First-principles data

4Hc-tantalum diselenide; HSE; calculated band gap 0.0 eV; vs experiment: TaSe2 (P63/mmc): band gap = 0 eV (a metal, no gap)
KUP2O8 (R-3, no. 148); HSE; calculated band gap 4.0 eV
(NH4)2Cd3(SO4)3(OH)2·2H2O (Cmc21, no. 36); HSE; calculated band gap 5.4 eV
GaCa2GeP (P21/m, no. 11); r2SCAN+rVV10; calculated band gap 0.1 eV
C16H8I2N2O2 (P21/c); HSE; calculated band gap 1.5 eV; vs experiment: C16H8I2N2O2 (P21/c): optical gap = 1.68 eV (film, 20 nm, UV-vis absorption)
Y2IrO6 (P21/c); GW (G0W0@r2SCAN); calculated band gap 1.5 eV
ScMoO4Cl (P4/nmm); r²SCAN; calculated band gap 3.4 eV
WMg2SrN4 (Pmn21, no. 31); HSE; calculated band gap 3.9 eV
NpAg2Y2S6 (C2/m, no. 12); r²SCAN; calculated band gap 1.3 eV
CaGe2As2 (P42mc, no. 105); HSE; calculated band gap 0.2 eV
ZrCu2Ba2S5 (C2/m, no. 12); HSE; calculated band gap 1.0 eV
Pd2SnO6 (C2/m); HSE; calculated band gap 2.9 eV